Computed values

We ran r2SCAN meta-GGA on Ag$_{3}$HfMn$_{2}$ in P4/mmm, no. 123 and found that its density of states N(E) averaged over approximately E$_{F}$ ± 0.4 eV is 0.653 states/eV per atom, its highest Gamma-point phonon wavenumber of the calculated cell is 193.3 1/cm and its maximum site-projected spin moment is 4.397 μ_B.
We ran MACE-MPA-0 (machine-learned potential) on MgO (magnesia) in Pm$\bar{3}$m, no. 221 (at 8 GPa) and found that its mean atomic volume is 8.6 Å3/atom. Measurements on MgO (Fm-3m) at ambient pressure find a volume of 9.31 Å³/atom (296 K, diffraction).
When Cu$_{3}$Ni$_{3}$Sc$_{2}$ in R32, no. 155 is calculated with SCAN+rVV10, the density of states N(E) averaged over approximately E$_{F}$ ± 0.2 eV is 0.552 states/eV per atom.
When VIr in P4/mmm (on the lattice of VCu) is calculated with HSE06 hybrid DFT, the computed band gap is 0.00 eV.
When Fe$_{3}$Si (triiron silicide) in Fm$\bar{3}$m, no. 225 (spins alternating (110) planes) is calculated with r2SCAN meta-GGA (remark: doubtful: it includes the strain energy of another functional's geometry), the energy difference E − E(FM start) is 258.1 meV per Fe atom.
When Cl$_{4}$MnSr in P2/m, no. 10 is calculated with r2SCAN+rVV10, the mean bond length between the Sr site and its 6 nearest neighbours is 2.863 Å.
When CdCoMn$_{2}$ in F$\bar{4}$3m, no. 216 is calculated with PBEsol+DMFT (remark: not the ground state), the computed band gap is 0.00 eV.
We ran DFT-LDA on In$_{3}$MnRu$_{2}$ in P4/mmm, no. 123 and found that its atomic orbital magnetic moment (most magnetic element) is 0.046 μ_B, its ν (Hill average) is 0.309, its longitudinal sound speed in the polycrystalline material is 4.911 km s⁻¹, its polycrystalline transverse sound velocity is 2.581 km s⁻¹ and its θ$_{D}$ from elastic constants is 342.8 K.
We ran PET-MAD-S 1.6 (machine-learned potential) on BeMg$_{5}$S$_{3}$Se$_{3}$ in P3m1, no. 156 and found that its lowest zone-centre optic mode frequency (negative when imaginary) is 34.45 1/cm.
We ran DFT-LDA on CuV in P4/mmm, no. 123 and found that its density of states N(E) averaged over approximately E$_{F}$ ± 0.2 eV is 1.240 states/eV per atom and its mean magnitude of the group velocity on the Fermi surface is 3.668 10⁵ m/s.
When Cr$_{4}$Mo$_{3}$ in C2/m, no. 12 (on the lattice of Ti4Mo3) is calculated with r2SCAN meta-GGA, the density of states N(E) averaged over approximately E$_{F}$ ± 0.2 eV is 0.798 states/eV per atom.
We ran r2SCAN meta-GGA on α-boric oxide in P3$_{1}$21, no. 152 and found that its electron effective mass m* is 1.60 mₑ.
We ran r2SCAN meta-GGA on Cu$_{5}$GaZn$_{2}$ in I4/mmm, no. 139 (+1.2% uniaxial strain along [110]) and found that its mean lateral strain ε$_{lat}$ is -0.602 %.
We ran CAM-B3LYP on Be$_{4}$Cd$_{2}$Se$_{3}$Te$_{3}$ in P3m1, no. 156 (+1.6% biaxial strain in the (0001) plane) and found that its computed minimum direct band gap is 4.058 eV.
When BePRb in P6$_{3}$/mmc, no. 194 is calculated with mBEEF, the mean atomic volume is 22.6 Å3/atom.
When CoInMgZr in F$\bar{4}$3m, no. 216 is calculated with DFT-LDA, the computed band gap is 0.36 eV.
When CrF$_{6}$InSn in P3, no. 143 is calculated with rVV10, the arithmetic mean of the Voigt and Reuss shear moduli is 11.98 GPa, the VRH Young's modulus is 30.55 GPa, the second-order elastic constant C$_{11}$ is 57.21 GPa, the second-order elastic constant C$_{12}$ is 33.63 GPa, the second-order elastic constant C$_{13}$ is 12.40 GPa and the second-order elastic constant C$_{33}$ is 18.42 GPa.
We ran DFT-LDA on BCl$_{4}$Na in Cmcm, no. 63 and found that its electron effective mass m* is 0.43 mₑ.
When AsGa$_{2}$O$_{7}$PSr in R3, no. 146 is calculated with SevenNet-0+D3(BJ) (machine-learned potential), the ΔE$_{f}$ is -1.98 eV atom⁻¹.
When Cd$_{6}$Pb$_{2}$SSe$_{4}$Te$_{3}$ in Fmm2, no. 42 is calculated with TASK, the computed minimum direct band gap is 2.086 eV.
When BiFeGa$_{2}$O$_{6}$ in R3, no. 146 (on the lattice of BiIn2FeO6) is calculated with PBEsol+DMFT, the largest persistent d-electron local moment in the paramagnet is 4.741 μ_B and the largest instantaneous d-electron local moment is 4.766 μ_B.
We ran r2SCAN meta-GGA on CaZnBiSb in I4/mmm (+1% biaxial strain in the (100) plane) and found that its length of lattice vector c is 22.22 Å, its density is 6.631 g/cm^3, its average nearest-neighbour interatomic distance is 3.013 Å, its shortest Sb–neighbor distance in the first coordination shell is 2.770 Å, its longest Sb bond length in the first coordination shell is 2.796 Å and its (100) out-of-plane strain is -0.640 %.
When C$_{12}$H$_{14}$Ru in P2$_{1}$2$_{1}$2$_{1}$, no. 19 (at 3 GPa) is calculated with r2SCAN+D3(BJ), the longest H bond length in the first coordination shell is 1.098 Å and the relative volume change is -12.92 %.
When Pb2BO3Br in P321 is calculated with DFT (PBEsol), the total (electronic + ionic) dielectric constant is 12.8.